Compound	Symmetry	experimental value	Method	Result
ReTaGe	P6̄2m	-	HSE	electronic DOS in a window of about ±0.2 eV centered on the Fermi energy 0.367 states/eV per atom
dilead molybdate	I4mm	Pb2MoO5 (C2/m): formation enthalpy = -1274 kJ/mol (298.15 K, solution calorimetry)	HSE	enthalpy of formation -1.57 eV atom⁻¹